CSn2N4 (Pm) was studied in DFT (PBEsol), where its mass per unit volume equals 5.762 g/cm^3, its ⟨dNN⟩ equals 1.763 Å, its lattice constant a equals 7.669 Å, its unit-cell parameter b equals 3.231 Å, its c lattice constant equals 7.716 Å and its angle β between the conventional lattice vectors a and c equals 112.9 degrees. Ga3AlPAs3 (Cm, no. 8) (ε_biax = +2.4% in the (010) plane) was studied in PBE0@PBE, where its computed smallest direct gap equals 1.998 eV. Within r2SCAN+rVV10, CrPtSe4 (P-3m1, no. 164) is found to have a DOS within ~0.2 eV of EF of 0.311 states/eV per atom, an electron spin polarization in an energy window around EF of 37.12 % and a maximum atom-resolved spin moment of 3.002 μB. Within LAK, CoTe (cobalt(II) telluride) (P63/mmc, no. 194) is found to have a formation energy of 0.2 eV atom⁻¹. In experiments on it, the formation enthalpy is -37.6 kJ/mol (NiAs type, 298 K). WC-type CrC (P-6m2) (-2% biaxial strain in the (0001) plane) was studied in DFT (PBEsol), where its volume per atom equals 8 Å3/atom. Within GW (G0W0 from PBE), Al2GaP2As (P3m1) (-1.5% biaxial strain in the (10-10) plane) is found to have a computed bandgap energy of 1.5 eV. Within WC, GaAlO3 (R3m, no. 160) (ε_biax = -1.6% in the (11-20) plane) is found to have a mh* (harmonic average over directions) of 0.786 m0. Within PBE+D3, Al2In2BiAs2Sb (Pmm2, no. 25) (-3% uniaxial strain parallel to [010]) is found to have an energy difference ΔE with respect to the unstrained lattice of 5.732 meV atom⁻¹ and a uniaxial stress (+ tensile, − compressive) of -2.028 GPa. GeWO5 (Pmma) was studied in DFT (PBEsol) (remark: doubtful), where its DOS within ~0.4 eV of EF equals 0.159 states/eV per atom. Lu3AlN (Pm-3m, no. 221) was studied in DFT (PBEsol), where its computed bandgap energy equals 0.0 eV. Within DFT (PBE), CsCl-type cobalt aluminide is found to have a B0 of 181 GPa. Measurements on CoAl (Pm-3m) find a bulk modulus of 162 GPa. PtAu3Bi2Sn2 (P3m1, no. 156) was studied in DFT (PBE), where its volume per atom equals 25 Å3/atom. Fe3CoPdNi (Cm) (+2.4% uniaxial strain along [001]) was studied in DFT (PBEsol), where its magnetic moment equals 1.7 Bohr magnetons per atom. Within MACE-MPA-0 (machine-learned potential), CoFePdNi5 (P4/mmm, no. 123) is found to have a B0 of 206 GPa. HfWN2 (P-6m2, no. 187) was studied in PET-OMat-S (machine-learned potential), where its B0 equals 307 GPa. Within DFT (PBEsol), Sc2GaAlO6 (P-6m2, no. 187) (ε_biax = -3.6% in the (0001) plane) is found to have a volume per atom of 10 Å3/atom. stranskiite (CuZn2As2O8) (ε_biax = +0.75% in the (010) plane) was studied in MACE-MPA-0 (machine-learned potential), where its volume per atom equals 13 Å3/atom. When unstrained CuZn2As2O8 (P-1) is measured, the volume is 12.04 Å³/atom (diffraction). Within GW (G0W0 from PBEsol), ZrTiO4 (zirconium titanate) (Cmmm, no. 65) (ε_biax = -2.4% in the (100) plane) is found to have a computed smallest direct gap of 3.912 eV. When unstrained ZrTiO4 (alloy, Pbcn) is measured, the band gap is 3.65 eV (diffuse reflectance at room temperature). Within DFT (r2SCAN), Mg5STe4 (R3m) is found to have a volume per atom of 31 Å3/atom. Within hybrid DFT (HSE06), Hf2ZrTiO8 (Pmm2, no. 25) (P = 15 GPa) is found to have a computed smallest direct gap of 3.945 eV. Ga4TeSeS2 (P3m1, no. 156) (uniaxially strained by +2% along [1-100], zero transverse strain) was studied in PBE+D3(BJ) (remark: without LO-TO splitting), where its highest Γ-point phonon frequency equals 325 cm^-1. NbSn4S8Se2 (P3m1, no. 156) was studied in optB88-vdW, where its computed bandgap energy equals 0.0 eV. Within DFT (r2SCAN), CsCl-type ThBi is found to have a mass per unit volume of 11.98 g/cm^3, a ⟨dNN⟩ of 3.411 Å, a lattice constant a of 3.939 Å and a ⟨dNN⟩ (Bi site, 8-fold coordination) of 3.411 Å. When it is measured, a = 3.909 Å (quoted from Borzone et al.). Ni (nickel) (P63/mmc, no. 194) (magnetic ordering: ferromagnetic) was studied in DFT (r2SCAN), where its density of states at the Fermi energy equals 1.302 states/eV per atom, its ⟨vF⟩ equals 2.619 10⁵ m/s, its electron spin polarization in an energy window around EF equals -77.00 % and its maximum atom-resolved spin moment equals 0.735 μB. When Ni (Fm-3m) is measured, the ordered moment is 0.62 μB (for Ni, neutron scattering). ZrSe2 (zirconium diselenide) (I41/amd, no. 141) was studied in DFT (LDA), where its DOS within ~0.2 eV of EF equals 0.078 states/eV per atom. A two-dimensional structure of ZrS2 (zirconium disulfide) (ε_biax = +1% in plane) was studied in DFT (PBE), where its ionization potential equals 6.5 eV. A two-dimensional structure of Ti2SSe3 was studied in DFT (PBEsol) (remark: doubtful), where its DOS within ~0.2 eV of EF equals 0.208 states/eV per atom. Within DFT (PBEsol), ZrTiWSi6 (P2, no. 3) (ε_biax = -1.5% in the (001) plane) is found to have a volume per atom of 14 Å3/atom. Within DFT (PBE), Sm3NiAlS7 (P63, no. 173) is found to have a lattice constant a of 9.734 Å and a c lattice constant of 6.209 Å. Within GLLB-SC, BaSrHfZrO6 (Pmmm, no. 47) is found to have a computed bandgap energy of 6.5 eV. MnFePt2 (Pmmm) was studied in PW91 (remark: not the ground state), where its magnetic moment equals 1.9 Bohr magnetons per atom. Within PET-OMat-S (machine-learned potential), TiWO5 (Pmma) (remark: doubtful: it relaxed to a cell whose proportions differ from the given one's by over 8%; without LO-TO splitting) is found to have a highest Γ-point phonon frequency of 806 cm^-1.